DFT results

Compound  System  Theory  Volume per atom [A^3/atom]  expt.
hcp Ca  relaxed from Cmcm  DFT (PBEsol)  40.8  Ca (Fm-3m): volume 43.63 Å³/atom (299 K, diffraction)
rock salt KI  at a pressure of 3 GPa  MS2  37.8  KI (Fm-3m) at ambient pressure: volume 44.09 Å³/atom (diffraction)